How well do first-principles methods describe C12H6O4S2 (P21/c)?

Volume: calculated: r2SCAN+rVV10 10.57 Å³/atom | expt.: 11.24 Å³/atom (293 K, diffraction)